DFT results

r2SCAN predicts that Ba$_{\mathrm{Sr}}$ in Pd$_{3}$Sr$_{2}$ in C2/c, #15 (1 in 12) has a unit cell dimension a of 5.598 angstrom, a unit cell dimension b of 10.13 angstrom, a c lattice constant of 8.317 angstrom, a mean distance between the dopant and its 15 nearest neighbours of 3.476 angstrom and an atomic volume change ΔΩ/Ω$_{0}$ of 0.731 %.
r2SCAN predicts that CrKS$_{2}$O$_{8}$ in P$\bar{3}$, #147 has a unit cell dimension a of 4.770 angstrom and a c lattice constant of 8.020 angstrom. When it is measured, a = 4.746, c = 7.971 Å (1.4 K, neutron powder diffraction).
r2SCAN predicts that HfBi2 in P4/nmm has a unit cell dimension a of 4.310 angstrom, a c lattice constant of 8.738 angstrom, a crystallographic density D$_{x}$ of 12.21 g/cm3, an average distance from each atom to its closest neighbor of 3.085 angstrom and an avg. distance from Bi to its 5 NNs of 3.125 angstrom.
r2SCAN predicts that Al substituting for Ga (site 1 of 2) in monoclinic Ga2S3 in Cc (1 in 16) has a unit cell dimension a of 11.26 angstrom, a unit cell dimension b of 6.460 angstrom, a c lattice constant of 7.057 angstrom, a mean distance between the dopant and its 4 nearest neighbours of 2.270 angstrom and an atomic volume change ΔΩ/Ω$_{0}$ of -0.015 %.
r2SCAN gives Ti$_{\mathrm{Zr}}$ (site 2 of 2) in Zr$_{3}$CaN$_{4}$ in P6$_{3}$/mmc, #194 (1 in 18) a unit cell dimension a of 3.256 angstrom, a c lattice constant of 21.82 angstrom, a mean distance between the dopant and its 6 nearest neighbours of 2.195 angstrom and an atomic volume change ΔΩ/Ω$_{0}$ of -0.860 %.
r2SCAN predicts that Al substituting for Ge in TaNb2Ge2 in P4/mbm (1 in 12) has a unit cell dimension a of 6.846 angstrom, a c lattice constant of 3.549 angstrom, a mean distance between the dopant and its 9 nearest neighbours of 2.680 angstrom and an atomic volume change ΔΩ/Ω$_{0}$ of 0.079 %.
r2SCAN gives Mo$_{\mathrm{Nb}}$ (14-fold site) in VNb$_{3}$Ta$_{4}$ in P4/mmm, #123 (1 in 12) a unit cell dimension a of 3.266 angstrom, a c lattice constant of 13.04 angstrom, a mean distance between the dopant and its 14 nearest neighbours of 3.004 angstrom and an atomic volume change ΔΩ/Ω$_{0}$ of -0.502 %.
PBEsol gives Ag4Hg3Sn2Se9 in P1 a unit cell dimension a of 7.387 angstrom, a unit cell dimension b of 7.399 angstrom and a c lattice constant of 10.45 angstrom.
r2SCAN predicts that vanadium incorporated on the Zn sublattice in rocksalt ZnO in Fm$\bar{3}$m, #225 (6.25% V) has a unit cell dimension a of 4.274 angstrom, a mean distance between the dopant and its 6 nearest neighbours of 2.148 angstrom and an atomic volume change ΔΩ/Ω$_{0}$ of 0.422 %.
r2SCAN predicts that TiB in Pnma has a unit cell dimension a of 6.102 angstrom, a unit cell dimension b of 3.048 angstrom and a c lattice constant of 4.557 angstrom. As measured, it has a = 6.12, b = 3.06, c = 4.56 Å (diffraction, on the paper's own axes).
r2SCAN gives Ag$_{\mathrm{Mg}}$ (4-fold site) in CaMg$_{2}$PBi in P3m1, #156 (1 in 18) a unit cell dimension a of 4.460 angstrom, a c lattice constant of 7.410 angstrom, a mean distance between the dopant and its 4 nearest neighbours of 2.803 angstrom and an atomic volume change ΔΩ/Ω$_{0}$ of -0.400 %.
r2SCAN gives In$_{3}$AuNi$_{2}$Y$_{3}$ in P31m, #157 a unit cell dimension a of 7.601 angstrom and a c lattice constant of 3.793 angstrom.